Computed values

Formula & Space group & System & Theory & Remark & Result & lab value \\
\hline
Fe₂Mn₃Cl₁₂ & R3̄, No. 148 & - & r²SCAN+rVV10 & - & formation energy -1.40 eV/atom & - \\
Tl2SnS3 & C2/m & - & r²SCAN+rVV10 & - & volume 26.6 Å³/atom & volume = 27.15 Å³/atom (diffraction) \\
CsAs₄O₆Cl & R3m, No. 160 & - & r²SCAN & - & electronic permittivity by r2SCAN 3.28 & - \\
K2Tl4(CO3)3 & Cm & gap: HSE06, wavelength: 589, thickness: 500 & r²SCAN with independent particles and HSE06's gap, at long wavelengths & - & long-wave refractive index by independent particles 1.85; long-wave birefringence by independent particles 0.175 & - \\
Ni₆Mg₄SiP & R3̄m, No. 166 & - & PBEsol & - & formation energy -0.51 eV/atom & - \\
thallium monoselenide & P6₃/mmc, No. 194 & - & r²SCAN+rVV10 & - & volume 26.8 Å³/atom & TlSe (I4/mcm): volume = 28.02 Å³/atom (diffraction) \\
perovskite-type Rh₃ScB & - & compare: mixture & PBEsol against the same mixture & - & energy in PBEsol above the mixture of its competing phases -22 meV per atom & - \\
TaMg₂N₃ & P3₁, No. 144 & - & r²SCAN & - & calculated least direct gap 2.24 eV & - \\
dimanganese trioxide & P2₁/c, No. 14 & - & r²SCAN+U+rVV10 & - & largest atomic moment 3.18 μB; magnetisation 0.00 T; lead of parallel spins over the best other order -59 meV per magnetic atom & Mn2O3 (Pbca): ordered moment = 3.1 μB (for Mn, 2 K, neutron powder diffraction) \\
Mn₂CoCs₂S₄ & I4̄2d, No. 122 & - & r²SCAN & the magnetic order is undecided & largest atomic moment 4.12 μB; magnetisation 0.35 T; lead of parallel spins over the best other order -209 meV per magnetic atom & - \\
KGe₃AsS₅ & P1, No. 1 & - & r²SCAN+rVV10 & - & calculated band gap 1.61 eV & - \\
PrNiGe & P63/mmc & - & PBE & - & density 7.22 g/cm³; energy above competing phases 21 meV/atom; states at Fermi level 1.13 per eV per atom & - \\
CrCo₂Te₄ & C2/m, No. 12 & - & r²SCAN & - & density 7.43 g/cm³; energy above competing phases 53 meV/atom; cohesive energy 3.35 eV/atom; states at Fermi level 0.36 per eV per atom & - \\
NaLiMg3Sn2 & Ima2 & - & r²SCAN & - & formation energy -0.29 eV/atom & - \\
AlMnLa₂O₆ & Pmc2₁, No. 26 & - & PBEsol+DMFT at 600 K, paramagnetic & - & largest instantaneous local moment along one axis by DMFT 3.98 μB; paramagnet's largest lasting local moment along one axis by DMFT 3.9 μB; gap of the paramagnet by DMFT 0.0 eV & - \\
sulfur(II) bromide & P2₁, No. 4 & - & r²SCAN+D4 & - & magnetic moment 0.00 μB/atom & - \\